AuCu3-type Ga3Ho; HSE06; volume: 19 A^3/atom [measured: volume = 18.87 Å³/atom (diffraction)]
Ga2Ir3Zn (P-3m1, #164); revTPSS; volume: 14 A^3/atom